{"compound": "vacancy-ordered double perovskite Cs2SnCl6", "experiment": "volume 30.97 Å³/atom (diffraction)", "method": "PW91", "cell volume per atom [Å³ per atom]": 34.1}
{"compound": "SrCaTiSnO6", "space_group": "Pmmm", "system": "2.5 GPa", "method": "DFT (PBEsol)", "a-axis lattice constant [Å]": 3.947, "b lattice parameter [Å]": 5.555, "c [Å]": 5.570, "volumetric mass density [g/cm3]": 5.306, "nearest-neighbor distance averaged over all atoms [Å]": 2.108, "minimum first-shell distance around Sr [Å]": 2.778}
{"compound": "VTiSi", "space_group": "F-43m", "method": "SevenNet-l3i5 (machine-learned potential)", "lowest q = 0 optical phonon frequency ν_opt (minus sign if imaginary) [cm-1]": 166.3}
{"compound": "Ag2PdSnO4", "space_group": "I-4m2", "method": "AM05", "heat of formation [eV/atom]": -0.56}
{"compound": "Fe3CoAu2", "space_group": "P3m1", "method": "DFT (PBEsol)", "magnetic moment [Bohr magnetons per atom]": 1.65}
{"compound": "WNbCuAl5", "space_group": "P4/mmm", "method": "DFT (PBE)", "average DOS within approximately ±0.2 eV of the Fermi level [states/eV per atom]": 0.401}
{"compound": "Co6Pd", "space_group": "C2/m", "system": "-2.4% isotropic strain within the (001) plane", "method": "DFT (PBEsol)", "d_max from Pd to its first coordination shell [Å]": 2.579, "out-of-plane strain ε_⊥ for the (001) orientation [%]": 2.678}
{"compound": "TaW2Re", "space_group": "F-43m", "method": "DFT (PBEsol)", "volumetric mass density [g/cm3]": 19.31, "nearest-neighbor distance averaged over all atoms [Å]": 2.738, "a-axis lattice constant [Å]": 6.323, "mean bond length between the Re site and its 8 nearest neighbours [Å]": 2.738}
{"compound": "Mn4GaAlB4", "space_group": "C2/m", "method": "DFT (PBE)", "a-axis lattice constant [Å]": 5.791, "b lattice parameter [Å]": 5.687, "c [Å]": 5.785, "volumetric mass density [g/cm3]": 6.476, "nearest-neighbor distance averaged over all atoms [Å]": 2.009, "conventional unit-cell parameter β [deg]": 104.5}
{"compound": "Cs2CdSnBr2Cl4", "space_group": "I4/mmm", "method": "DFT (PBEsol)", "effective mass of electrons [m_e]": 0.29}
{"compound": "rutile NbO2", "method": "DFT (PBEsol)", "average DOS within approximately ±0.2 eV of the Fermi level [states/eV per atom]": 0.498}
{"compound": "CoCdSi2As2", "space_group": "R3m", "method": "DFT (r2SCAN)", "remark": "doubtful: it includes the strain energy of another functional's geometry", "heat of formation [eV/atom]": 0.19}
{"compound": "Li2AuSb", "space_group": "F-43m", "system": "on the lattice of Li2AgSb", "method": "r2SCAN+D4", "average DOS within approximately ±0.2 eV of the Fermi level [states/eV per atom]": 0.053}
{"compound": "wurtzite InN", "space_group": "P63mc", "experiment": "volume 15.39 Å³/atom (diffraction)", "method": "PET-MAD-S 1.6 (machine-learned potential)", "cell volume per atom [Å³ per atom]": 15.5}
{"compound": "Mo2NbCN2", "space_group": "Pm", "method": "DFT (PBEsol)", "heat of formation [eV/atom]": -0.58}
{"compound": "ZrTiSi2", "space_group": "Pmc21", "system": "+1% uniaxial strain along [001], other dimensions held", "method": "DFT (PBEsol)", "average DOS within approximately ±0.2 eV of the Fermi level [states/eV per atom]": 0.299, "strain energy per atom [meV atom⁻¹]": 1.062, "uniaxial stress (tension positive) [GPa]": 2.267}